crystal	symmetry	functional	remark	result	lab value
Cs<sub>3</sub>Li<sub>2</sub>PuBr<sub>9</sub>	P-3m1, no. 164	DFT-HSE06	-	calculated least direct gap 1.41 eV	-
K2SrThSe4	P2/m	DFT-HSE06	-	calculated least direct gap 2.75 eV; calculated band gap with spin-orbit coupling 2.67 eV; calculated least direct gap with spin-orbit coupling 2.67 eV	-
C<sub>30</sub>H<sub>18</sub>F<sub>4</sub>	P-1, no. 2	DFT-HSE06	-	calculated least direct gap 2.22 eV; calculated band gap with spin-orbit coupling 2.04 eV	-
C<sub>18</sub>H<sub>9</sub>F<sub>4</sub>NO<sub>2</sub>	P-1, no. 2	DFT-HSE06	-	calculated least direct gap 2.68 eV; calculated band gap with spin-orbit coupling 2.65 eV	-
KMgPuBr<sub>6</sub>	P-31c, no. 163	DFT-HSE06	-	calculated least direct gap 3.46 eV	-
Cs(HF)(H<sub>2</sub>PO<sub>4</sub>)	Pbca, no. 61	DFT-r2SCAN	-	calculated least direct gap 6.40 eV	-
CsDyMo2O8	P2/c	DFT-HSE06	4f levels left out	calculated least direct gap 5.01 eV	-
orthorhombic silver sulfate	-	DFT-HSE06	-	calculated least direct gap 3.29 eV; calculated band gap with spin-orbit coupling 2.99 eV	optical gap = 3.86 eV (at room temperature, by diffuse reflectance, on a polycrystalline sample)